According to DFT-HSE06, a substitutional Te impurity at the As site in Rb2NaAs (P6_3/mmc) (substitution level 1/8) has a calculated widest gap near the Fermi level of 0.243 eV, a net spin moment of the cell of 1 μB and a largest spin moment on one atom of 0.009 μB.
According to DFT-HSE06, a neutral O interstitial in RbNaTeBr6 (P312) (27 atoms/cell) has a calculated widest gap near the Fermi level of 2.700 eV and a calculated gap between filled and empty levels of 2.700 eV.
According to rSCAN, Cs3GeF7 (P4/mbm) has a calculated widest gap near the Fermi level of 5.502 eV and a calculated gap between filled and empty levels of 5.502 eV.
At the OFR2 level, K4Ta3NbO12 (Im-3m) shows a calculated widest gap near the Fermi level of 1.991 eV and a calculated gap between filled and empty levels of 1.991 eV.
According to DD-r²SCANH, a neutral Cd monovacancy in ordered Cd0.5Zn0.5Se (Pmn2_1) (32 atoms/cell) (remark: doubtful: the moment doesn't fit the electron count, so bands are partly filled on this k-mesh) has a calculated widest gap near the Fermi level of 1.623 eV, a calculated gap between filled and empty levels of 0.000 eV, a net spin moment of the cell of 1 μB and a largest spin moment on one atom of 0.181 μB. As measured, undoped Cd0.5Zn0.5Se (alloy, F-43m) has a band gap of 2.1 eV (experimental value quoted from Adachi's 2009 compilation).
According to DFT-r2SCAN, Al2PSb (Cm) has a calculated widest gap near the Fermi level of 1.074 eV and a calculated gap between filled and empty levels of 1.074 eV.
According to evGW0@r²SCAN, rock salt MgSe (Fm-3m) has a calculated widest gap near the Fermi level of 2.925 eV and a calculated gap between filled and empty levels of 2.925 eV. As measured, MgSe (zinc blende, F-43m) has a band gap of 4.05 eV (300 K).
At the HSE12 level, 3R-AgInO2 shows a calculated widest gap near the Fermi level of 2.102 eV and a calculated gap between filled and empty levels of 2.102 eV. In the lab, it shows a band gap of 2.0 eV.